DFT results

PBEsol predicts that the (1 0 0) TiRhCu₂ surface [I4/mmm] (d_slab = 5.3 Å) has a computed band gap of 0.00 eV.
optB88-vdW gives HfSnTe₂ [P4mm] a computed band gap of 0.00 eV.
HSE06 gives a film, in (101) orientation, of V₆Ga₂C (thickness t ≈ 9 Å (ordered-cell indices), W substitution at the outermost V sites) a computed band gap of 0.00 eV.
r2SCAN+rVV10 predicts that Ag₃Br₃Cl₂ [Cm] has a computed band gap of 0.00 eV.
HSE12 predicts that the (1 0 0) Pb₄SnSe₅ surface [C2/m] (d_slab = 18.6 Å) has a computed band gap of 0.89 eV.
r2SCAN+SOC predicts that Au₃Cu [Pmmn] has a computed band gap of 0.00 eV. As measured, Au3Cu (ordered L1_2, Pm-3m) has a band gap of 0 eV (metallic, no gap).
HSE06 predicts that SiBiTe₃ [P3̄1m] has a computed band gap of 1.16 eV. Measurements on SiBiTe3 (R-3) find a band gap of 0.25 eV (infrared absorption edge).
PBEsol+DMFT gives the (1 0 1) ordered FeGa₀.₂Al₀.₈ surface [P4/mmm] (d_slab = 8.4 Å) a computed band gap of 0.00 eV.